Task: estimate the mBEEF result for monoclinic In2AlN2P [C2].
Answer: computed bandgap 0.00 eV

Q: What does TM give for a nanosheet of monoclinic SbSe [C2/m] (2 layers)?
A: The computed bandgap is 0.00 eV.

Task: estimate the r²SCANh result for monoclinic RbNaCuP [P21/m].
Answer: computed bandgap 1.62 eV

Task: estimate the DFT-r2SCAN result for tetragonal NpRu2Si2 [I4/mmm].
Answer: computed bandgap 0.00 eV

Task: estimate the DFT-HSE06 result for the (111) surface plane of cubic Hf6Zr2N [Fm-3m] (20.6 Å film).
Answer: computed bandgap 0.00 eV

Task: estimate the DFT-PBEsol result for the (010) surface of Ba2ThAg2Se5 [C2/m] (6.5 Å film).
Answer: computed bandgap 0.76 eV

Task: estimate the HSEsol result for orthorhombic ZrAuZn2 [Cmcm].
Answer: computed bandgap 0.00 eV

Task: estimate the DFT-r2SCAN result for hexagonal La6InSn2 [P-62m].
Answer: computed bandgap 0.00 eV

Task: estimate the BEEF-vdW result for the (110) surface plane of tetragonal La3RhSe2 [I4/mmm] (12.1 Å film).
Answer: computed bandgap 0.00 eV

Task: estimate the optB86b-vdW result for the (100) surface plane of tetragonal YAuBi2 [P4/nmm] (9.2 Å film).
Answer: computed bandgap 0.00 eV

Task: estimate the DFT-HSE06 result for orthorhombic Mg2ZnS2Te [Cmc21].
Answer: computed bandgap 3.54 eV

Task: estimate the DFT-r2SCAN result for Y2Ag2SeSTe2 [Cm].
Answer: computed bandgap 1.91 eV

Task: estimate the vdW-DF-cx result for monoclinic Ga5Al7 [C2/m].
Answer: computed bandgap 0.00 eV

Q: What does SG4 give for the (110) surface of Hf2TiNi [P4/mmm] (6.6 Å film)?
A: The computed bandgap is 0.00 eV.

Task: estimate the HSE12s result for tetragonal BaSrBiF2 [I4mm].
Answer: computed bandgap 0.00 eV

Task: estimate the DFT-HSE06 result for CoSb2F12 [P-1].
Answer: computed bandgap 4.47 eV

Q: What does r²SCAN+rVV10 give for orthorhombic Ba3SiO [Pnma]?
A: The computed bandgap is 0.45 eV.
In the lab, it shows a band gap of 0.62 eV (orthorhombic inverse perovskite, ceramic, 300 K, diffuse reflectance).

Task: estimate the DFT-HSE06 result for a (110) slab of Cs2Ga2As2O (about 8 Å thick (on the ordered crystal's own axes), with Tl for the outermost Cs).
Answer: computed bandgap 2.00 eV

Task: estimate the DFT-r2SCAN result for CmCl3 [P63/m].
Answer: computed bandgap 4.03 eV

Task: estimate the DFT-HSE06 result for the (010) surface plane of monoclinic Ba3Mg2As4 [C2/m] (9.1 Å film).
Answer: computed bandgap 0.53 eV

Task: estimate the HSE12s result for the (110) surface plane of cubic CoFe [Pm-3m] (9.9 Å film).
Answer: computed bandgap 0.00 eV
Measurements on bulk CoFe (phase not stated) find a band gap of 0 eV (metallic, no gap).

Q: What does DFT-HSE06 give for the (001) surface plane of orthorhombic TlFeBr4 [Pnna] (5.1 Å film) (remark: not the ground state)?
A: The computed bandgap is 3.13 eV.

Task: estimate the HSE03 result for the (110) surface of HfRhPdSn [F-43m] (9.2 Å film).
Answer: computed bandgap 0.00 eV

Task: estimate the HISS result for a (100) slab of CaPd4In2 (about 8 Å thick (on the ordered crystal's own axes), with Ga for the outermost In).
Answer: computed bandgap 0.00 eV